First-principles data

A sheet of lead selenide (PbSe) was studied in GFN1-xTB (tight binding) (remark: without LO-TO splitting), where its highest zone-center phonon equals 200 cm⁻¹.

Within PET-MAD-S 1.6 (machine-learned potential), Ta2HfN3 (P-3m1) (remark: without LO-TO splitting) is found to have a highest zone-center phonon of 557 cm⁻¹.

Experimentally, unstrained CuO (monoclinic tenorite, C2/c) has a highest zone-centre phonon of 633.5 cm⁻¹ (powder, in situ Raman). Within DFT-PBE, cupric oxide (CuO) (P4_2/mmc) (+2% uniaxial strain along [110], other dimensions held) (remark: without LO-TO splitting) is found to have a highest zone-center phonon of 508 cm⁻¹.

aluminum niobate (AlNbO4) (P2/c) was studied in WC (remark: without LO-TO splitting), where its highest zone-center phonon equals 835 cm⁻¹.